Simulation summary

As measured, BaO (phase not stated) has an electron mass of 0.86 m_e (500 to 700 K, polaron, Hall mobility). With revTPSS, we obtain for rock-salt BaO a mean electron effective mass of 0.47 m_e.
Calculations on AuGaGeTe4 (Aem2) with PBE yield a density of 6.281 g/cm³, a mean distance to the nearest neighbour of 2.669 Å, a lattice constant a of 8.633 Å, a lattice constant b of 8.669 Å and a lattice constant c of 12.01 Å.
With PBEsol, we obtain for MgZnO2 (R3m) (at 4 GPa) a volume of 11.5 Å³/atom.
With PBE, we obtain for wurtzite AsIn (P6_3mc) ((0001)-plane biaxial strain: +1%) an energy relative to the unstrained cell of 1.874 meV/atom and a mean in-plane stress, positive in tension of 1.034 GPa.
With PBEsol+D3(BJ), we obtain for Ge2O6Sn (C222) (remark: doubtful) a hole mass (harmonic mean over directions) of 3.249 m_e.
With PBE, we obtain for HgSe2Zn (P3m1) a volume of 27.1 Å³/atom.
As measured, O2Ti (TiO2(B)) has a band gap of 3.0 eV (n-type). Calculations on cubic O2Ti (Fm-3m) with r2SCAN yield a calculated band gap of 1.54 eV.
Calculations on AgCu2Sn (F-43m) with PBE yield a volume of 16.4 Å³/atom.
Calculations on HfZr3O8 (Amm2) (-1.5% uniaxial strain along [001]) with PBE yield a lattice constant a of 3.620 Å, a lattice constant b of 7.237 Å, a lattice constant c of 10.38 Å, a density of 7.085 g/cm³, a mean distance to the nearest neighbour of 2.080 Å and a shortest distance from Hf to its first shell of neighbours of 2.071 Å.
Calculations on GePdPtSi (P4mm) with PBEsol yield a volume of 14.9 Å³/atom.
Calculations on GeSi2Sn (P3m1) with PET-MAD-S 1.6 (machine-learned potential) (remark: without LO-TO splitting) yield a highest zone-center phonon frequency of 447 cm-1.
Calculations on Co2Mn2N (P4/mmm) with AM05 yield a net magnetic moment of 1.27 μB/atom.
Calculations on C2Ge3S2 (P3) with AM05 (remark: doubtful: it includes the strain energy of another functional's geometry) yield a formation energy of 0.51 eV/atom.
With LDA, we obtain for MoTa3O8 (Cm) (at 6 GPa) a volume of 12.5 Å³/atom.
With PBE, we obtain for MoSSnTe3 (P3m1) (in the TiMoSTe3 lattice) a calculated band gap of 0.00 eV.
Calculations on W2Nb2C3 (I4/mmm) with PET-OMat-S (machine-learned potential) (remark: without LO-TO splitting) yield a highest zone-center phonon frequency of 698 cm-1.
Calculations on Cd2GaIn3O8 (R-3m) with PW91 yield a calculated band gap of 1.09 eV.
With SCAN, we obtain for pyrophanite (MnO3Ti) a net magnetic moment of 0.00 μB/atom.
Calculations on Ti5Nb (Pmmm) (-2.4% biaxial strain in the (010) plane) with PET-MAD-S 1.6 (machine-learned potential) (remark: doubtful: it relaxed to a cell whose proportions differ from the given one's by over 8%) yield a volume of 17.6 Å³/atom.
With PBEsol, we obtain for HfO2 (P4_2/nmc) (biaxially strained by +4.5% in the (001) plane, cell otherwise fixed) a mean in-plane stress, positive in tension of 23.96 GPa.
With AIREBO (force field), we obtain for a sheet of C (+1% uniaxial strain in its plane, at right angles to a shortest lattice vector, other dimensions held) (remark: without LO-TO splitting) a highest zone-center phonon frequency of 1765 cm-1.
With MACE-MPA-0 (machine-learned potential), we obtain for Al2InO6Sc (R3) (remark: without LO-TO splitting) a highest zone-center phonon frequency of 669 cm-1.
With LDA (VWN), we obtain for AgAu3O2 (R-3m) a hole mass (harmonic mean over directions) of 0.294 m_e.
Measurements on Ba2BiO6Ta (R-3) find a band gap of 3.2 eV (film, 40 nm, optical absorption). With PBE0, we obtain for Ba2BiO6Ta (I4/m) a calculated smallest direct gap of 4.443 eV.